{"formula": "PbSb2O6-type MnO6Sb2", "xc": "r²SCAN+rVV10", "mean atomic volume [Å³ per atom]": 12.0, "measured": "volume 12.16 Å³/atom (298 K, diffraction)"}